First-principles data

We ran PET-MAD-S 1.6 (machine-learned potential) on a sheet of SnZnTe2 (-1.5% biaxial strain in its plane) (remark: without LO-TO splitting) and found that its ω<sub>max</sub>(Γ) is 216 cm-1.
We ran DFT (PBE) on MgCr<sub>4</sub>S<sub>8</sub> (R3m) (+1.5% uniaxial strain along [11-20]) and found that its unit-cell edge length a is 6.899 Å, its lattice parameter c is 17.26 Å, its mass per unit volume is 3.391 g/cm³, its mean nearest-neighbour (NN) spacing is 2.382 Å, its shortest Mg nearest-neighbour distance is 2.510 Å and its maximum first-shell bond length around magnesium is 2.561 Å.
When GaSi2 (P-3m1) is calculated with PW91, the calculated electronic band gap is 0.00 eV.
We ran HSE06@PBE on Li<sub>2</sub>TaNbO<sub>6</sub> (R3) (at 10 GPa) and found that its calculated electronic band gap is 5.88 eV.
We ran DFT (PBE) on GaNbC<sub>2</sub> (R3m) (remark: without LO-TO splitting) and found that its ω<sub>max</sub>(Γ) is 745 cm-1.
When InSc<sub>2</sub>N<sub>3</sub> (P-3m1) is calculated with HSE06 hybrid DFT, the calculated smallest direct gap is 3.343 eV.
When Sn<sub>2</sub>TiS<sub>3</sub>Se<sub>3</sub> (P3m1) is calculated with DFT-LDA, the mean atomic volume is 21.9 A^3/atom.
When CsNaPdI<sub>2</sub>Br<sub>4</sub> (I-4m2) is calculated with r2SCAN+D3(BJ)-ATM, the ΔH<sub>f</sub> is -1.15 eV atom⁻¹.
When an ultrathin sheet of WAsBr is calculated with PET-OMAD-S (machine-learned potential), the lowest optical phonon frequency at Γ (imaginary shown as negative) is 135.7 cm-1.
When rutile-type FeF<sub>2</sub> (+1% biaxial strain in the (001) plane) is calculated with rSCAN, the largest single-site spin moment (m<sub>max</sub>) is 3.433 Bohr magnetons. When unstrained FeF2 (P42/mnm) is measured, the ordered moment is 4.05 μB (for Fe, at a low temperature).
When CrSb (Pnma) (at 10 GPa) is calculated with DFT (PBEsol), the net magnetization is 1.22 Bohr magnetons per atom.
When GeSi<sub>5</sub>N<sub>8</sub> (Pm) (+3% uniaxial strain along [010]) is calculated with GFN1-xTB (tight binding), the lowest optical phonon frequency at Γ (imaginary shown as negative) is 120.6 cm-1.
We ran r2SCAN+D3(BJ) on demicheleite-(Br) (BiSBr) (+2.4% uniaxial strain along [010]) and found that its maximum first-shell bond length around sulfur is 2.742 Å and its strain averaged over the two transverse directions is -0.887 %.
When Eu4Ag3InAs4 (P-6m2) (at 1 GPa) is calculated with RPBE, the net magnetization is 2.40 Bohr magnetons per atom.
When Mg<sub>4</sub>SSe<sub>2</sub>Te (P3m1) is calculated with DFT (PBE), the reciprocal of the direction-averaged inverse hole effective mass is 0.504 m0.
When Co<sub>6</sub>PdNi (Pm) is calculated with LAK, the net magnetization is 1.55 Bohr magnetons per atom.